First-principles data

formula & symmetry & observed & method & result \\
\hline
zinc-blende CuCl & F-43m & a = 5.406 Å (γ, cubic, 298 K) & AM05 & lattice parameter along the a axis 5.324 Å \\
orthorhombic YNiC2 & Amm2 & a = 3.573, b = 4.508, c = 6.035 Å (orthorhombic CeNiC2-type, Amm2 setting, powder XRD, on the paper's own axes) & rVV10 & lattice parameter along the a axis 3.628 Å; b 4.532 Å; c-axis length 6.068 Å \\
CsCl-type LuIr & - & a = 3.33 Å (CsCl type) & optB88-vdW & lattice parameter along the a axis 3.352 Å \\
orthorhombic LiBH4 & - & - & B3LYP & lattice parameter along the a axis 7.484 Å; b 4.448 Å; c-axis length 6.532 Å \\